Crystal & Symmetry & Case & Functional & Remark & Result & lab value \\
\hline
alpha-V2O5 & Pmmn & - & rVV10 & doubtful & lattice constant c 4.315 Å & c = 4.33 Å (12 K, X-ray powder diffraction, on the paper's own axes) \\
VNbW$_{2}$C$_{2}$ & Pm & on the lattice of TaNbW2C2 & r2SCAN meta-GGA & - & average nearest-neighbour interatomic distance 2.116 Å; average V-site bond length (3 nearest neighbors) 2.080 Å & - \\
InAl$_{2}$Ga$_{2}$PAs$_{4}$ & Cm & - & PET-OMAD-S (machine-learned potential) & - & enthalpy of formation -0.3 eV/atom & - \\
HfVSe$_{4}$ & P2/m & - & r²SCAN+D3(BJ) & - & mass density 6.671 g cm⁻³; average nearest-neighbour interatomic distance 2.559 Å; lattice constant a 6.075 Å; unit-cell edge length b 3.586 Å; lattice constant c 6.232 Å; β (conventional cell) 90.18 ° & - \\
BaSrBiVO$_{6}$ & R3 & - & HSE06 hybrid DFT & - & theoretical band gap E$_{g}$ 3.0 eV & - \\
Ba2Ag2SeTeF2 & P4mm & +1.5% biaxial strain in the (100) plane & WC & - & theoretical minimum direct band gap 1.040 eV & - \\
Cd2SeS & P3m1 & 1 + 1 superlattice & r2SCAN meta-GGA & - & mass density 5.147 g cm⁻³; average nearest-neighbour interatomic distance 2.574 Å; lattice constant a 4.249 Å; lattice constant c 6.930 Å; average distance between S and its 4 nearest neighbours 2.566 Å; average distance between Se and its 4 nearest neighbours 2.639 Å & - \\
Si$_{3}$Ge$_{2}$Sn & I$\bar{4}$m2 & - & GFN1-xTB (tight binding) & - & lowest q = 0 optical phonon frequency ν$_{opt}$ (minus sign if imaginary) 50.36 cm-1 & - \\
CoNiAl$_{2}$ & Pmc2$_{1}$ & - & DFT (PBEsol) & - & enthalpy of formation -0.5 eV/atom & - \\
Ba$_{2}$Cd$_{2}$Au$_{4}$ZnAg & C222 & - & DFT (PBEsol) & without LO-TO splitting & highest optical phonon frequency at Γ 146 cm-1 & - \\
Ca$_{4}$P$_{2}$HI & R$\bar{3}$m & - & r2SCAN meta-GGA & - & cell volume per atom 26 Å^3/atom & - \\
ZrSn2S3Se3 & P3m1 & +1.5% uniaxial strain along [11-20] & rVV10 & without LO-TO splitting & highest optical phonon frequency at Γ 303 cm-1 & - \\
Ga$_{5}$As$_{4}$Sb & Imm2 & - & GFN1-xTB (tight binding) & without LO-TO splitting & highest optical phonon frequency at Γ 230 cm-1 & - \\
Pb$_{2}$SeS$_{3}$ & Fmm2 & - & BEEF-vdW & - & enthalpy of formation -0.4 eV/atom & - \\
FrYSe$_{2}$ & R$\bar{3}$m & +0.8% uniaxial strain along [11-20] & PET-MAD-S 1.6 (machine-learned potential) & without LO-TO splitting & highest optical phonon frequency at Γ 187 cm-1 & - \\
In$_{2}$GaBSb$_{2}$P$_{2}$ & Pmm2 & - & r²SCAN+SOC & - & theoretical band gap E$_{g}$ 0.0 eV & - \\